DFT results

[HSE06+D3(BJ)] 4Hb-tantalum disulfide, Se substitutional on S (Se_{S}) (site 1 of 2), on 1 of 24 sublattice sites: density of states within about 0.4 eV of the Fermi level = 0.406 states/eV per atom
[HSE06] In₂Al₂N₃P [Pm], neutral N antisite on the P site (N_{P}), 32-site supercell: density of states within about 0.4 eV of the Fermi level = 0.019 states/eV per atom
[r2SCAN+SOC] vanadium diselenide [P6̄m2], two-dimensional crystal, 1-layer: net moment = 0.33 μB per atom
[PBEsol] Sc₅RhGa₄ [P4/mmm]: lowest optical phonon at the zone centre (negative if imaginary) = 66.38 cm⁻¹
[HSE06] PtNiO₂(112̄0) surface [R3̄m], 5.7 Å thin film (remark: not the ground state): density of states within about 0.2 eV of the Fermi level = 0.117 states/eV per atom, spin polarisation near the Fermi level = 98.62 %, largest spin moment on one atom = 1.521 μB
[rVV10] Nb₃WSeTe₇ [Cm], Sb substitutional on Se (Sb_{Se}), on 1 of 4 sublattice sites (remark: doubtful: the cells may differ in a second way, such as a distortion that only some of them made, so their differences needn't come from the stated change): density of states within about 0.4 eV of the Fermi level = 0.695 states/eV per atom
[r2SCAN+rVV10] Ag₂HgGeS₂Se₂ [C2], Ga substitutional on Hg (Ga_{Hg}), on 1 of 4 sublattice sites: theoretical gap between filled and empty levels = 0.000 eV
[AM05] Sc₄Pt₂AgZn(112̄0) surface [R3̄m], 7.0 Å thin film: theoretical band gap = 0.00 eV
[MVS] KRhTe₂(112̄0) surface [R3m], 10.2 Å thin film (remark: doubtful: the gap is so narrow that the bands may be crossed or inverted): theoretical smallest direct gap = 0.276 eV
[rev-vdW-DF2] α-tin monoselenide, two-dimensional crystal, 3L: ionization potential = 4.53 eV [experimental value: SnSe (orthorhombic (GeS-type, Pnma)): ionisation energy = 4.92 eV ((100) face, XPS secondary cut-off)]
[r2SCAN+SOC] BaCaZn [P4/mmm], (110) surface, 8.2 Å film (remark: doubtful): density of states within about 0.2 eV of the Fermi level = 1.012 states/eV per atom
[HSE06] wolframite-type scandium tantalate, Sn substitutional on Sc (Sn_{Sc}), on 1 of 4 sublattice sites: theoretical widest gap near the Fermi level = 4.203 eV, theoretical gap between filled and empty levels = 0.000 eV